Calculated properties

According to PBE+D3, Ba₃Al₂Si₂ in #71 (under biaxial strain of +1% in the (010) plane) has a density of states N(E) averaged over approximately EF ± 0.2 eV of 0.432 states/eV per atom, an elastic strain energy of 1.343 meV per atom and a mean in-plane stress (negative in compression) of 0.804 GPa.
When CaSnO3 (Pm-3m) at ambient pressure is measured, a = 3.8 Å (diffraction). When CaSnO3 (perovskite type, Pnma) at ambient pressure is measured, the density is 5.572 g/cm³ (X-ray cell volume). At the DFT (r2SCAN) level, cubic perovskite CaSnO₃ in #221 (P = 1.5 GPa) shows a unit-cell edge length a of 4.012 angstrom, a crystal density of 5.317 g/cm3, an average nearest-neighbour interatomic distance of 2.172 angstrom and a ⟨dNN⟩ (Sn site, 6-fold coordination) of 2.006 angstrom.
According to SevenNet-l3i5 (machine-learned potential), ordered Sc₀.₅Al₀.₂₅Ga₀.₂₅N in #6 has an enthalpy of formation of -1.27 eV atom⁻¹.
In experiments on LiIn (Fd-3m), the volume is 19.53 Å³/atom (diffraction). According to DFT (r2SCAN), LiIn in Pm-3m has a V/N of 19.3 Å³ per atom.
According to DFT (LDA), Mg₂NCl in #166 ([112̄0]–[11̄00] shear strain: +4.5%) has an effective mass of electrons of 0.23 m_0.
At the PET-OMat-S (machine-learned potential) level, TaN in P63/mmc (-4.5% biaxial strain in the (0001) plane) (remark: without LO-TO splitting) shows a top zone-centre optical mode of 610 1/cm.
At the MACE-MPA-0 (machine-learned potential) level, LaYO₃ in #156 (-1% [0001] uniaxial strain) shows a V/N of 15.1 Å³ per atom.
At the DFT (PBEsol) level, NiAs₂ in #15 (+1% [001] uniaxial strain) (remark: without LO-TO splitting) shows a top zone-centre optical mode of 317 1/cm.
According to DFT (PBEsol), cubic Laves phase LuAl₂ has a V/N of 18.8 Å³ per atom.
According to PET-MAD-S 1.6 (machine-learned potential), AgAu₄Pd in #187 has a V/N of 17.6 Å³ per atom.
At the PET-OMAD-S (machine-learned potential) level, CdMgS2 in R3m shows a minimum optical phonon frequency ω_min at the Γ point (imaginary modes negative) of 57.83 1/cm.
At the DFT (LDA) level, GaAl₂P₃ in #156 shows a V/N of 19.9 Å³ per atom.
According to r2SCAN+rVV10, SbNiS₃ in #12 (P = 4.5 GPa) has a V/N of 18.1 Å³ per atom.
According to DFT (PBEsol), Sr4PtO6 in R-3c (-1% uniaxial strain along [1-100]) has a strain averaged over the two transverse directions of 0.293 %.
According to DFT (PBE), Cd₂InGaO₅ in #194 ((101̄0) plane strained biaxially by +1.6%, remaining dimensions unchanged) has an elastic strain energy of 5.709 meV per atom and a mean in-plane stress (negative in compression) of 4.191 GPa.
At the DFT (r2SCAN) level, Al₂AgCu in #187 shows a V/N of 15.0 Å³ per atom.
Experiment gives unstrained NbSi2 (P6222) a volume of 14.60 Å³/atom (diffraction). According to PET-OMat-S (machine-learned potential), C40 NbSi₂ in #181 (-1.5% [11̄00] uniaxial strain) has a V/N of 14.7 Å³ per atom.
At the DFT (PBE) level, Li₂Co₃NbO₈ in #186 (uniaxial strain ∥ [112̄0]: +2.4%, transverse dimensions constant) shows an elastic strain energy of 4.198 meV per atom and a tension-positive uniaxial stress of 6.236 GPa.
At the RPBE+SOC level, orthorhombic NiGe in Pnma (+1% biaxial strain in the (001) plane) shows a density of states N(E) averaged over approximately EF ± 0.2 eV of 0.285 states/eV per atom.
According to DFT (r2SCAN), BaO in #129 has a hole effective mass (harmonic mean over directions) of 1.643 m_0.
According to SevenNet-l3i5 (machine-learned potential), Ti3Al in P63/mmc has a minimum optical phonon frequency ω_min at the Γ point (imaginary modes negative) of 122.8 1/cm.
At the DFT (PBE) level, KSn₂AsBr₂ in #187 ([0001]–[112̄0] shear strain: +2.4%) shows a calculated E_gap of 0.00 eV.
According to DFT (LDA), Hg2Zn2S3Se in P3m1 (-1.2% biaxial strain in the (11-20) plane) has a V/N of 22.4 Å³ per atom.
According to DFT (r2SCAN), RbK₂Mn₂F₇ in #139 (remark: not the ground state) has a net magnetic moment μ of 0.83 μB per atom.